Calculations on rhombohedral Al3 Cu1 Sc2 in R$\bar{3}$m with anisotropic Eliashberg theory in PBEsol yield a superconducting temperature by anisotropic Eliashberg theory of 0.0 K.
In experiments on Sc1 Tc2 (P63/mmc), the superconducting temperature is 10.9 K. Calculations on cubic Sc1 Tc2 in Fd$\bar{3}$m with anisotropic Eliashberg theory in PBEsol yield a superconducting temperature by anisotropic Eliashberg theory of 13.4 K.
Calculations on orthorhombic B1 C1 Lu1 in Cmcm with anisotropic Eliashberg theory in PBEsol yield a superconducting temperature by anisotropic Eliashberg theory of 0.0 K.
With anisotropic Eliashberg theory in PBEsol, we obtain for W3Be2B2 in Immm a superconducting temperature by anisotropic Eliashberg theory of 0.7 K.
With anisotropic Eliashberg theory in PBEsol, we obtain for cubic Re3 Tc1 in Pm$\bar{3}$m a superconducting temperature by anisotropic Eliashberg theory of 10.5 K.
With anisotropic Eliashberg theory in PBEsol, we obtain for cubic Al1 Li2 Zn1 in F$\bar{4}$3m a superconducting temperature by anisotropic Eliashberg theory of 0.0 K.
When HfB (cubic, Fm-3m) is measured, the superconducting temperature is 3.1 K. With anisotropic Eliashberg theory in PBEsol, we obtain for HfB in Cmcm a superconducting temperature by anisotropic Eliashberg theory of 0.3 K.
With anisotropic Eliashberg theory in PBEsol, we obtain for orthorhombic Ge1 La1 Rh1 Si1 in Cmcm a superconducting temperature by anisotropic Eliashberg theory of 2.7 K.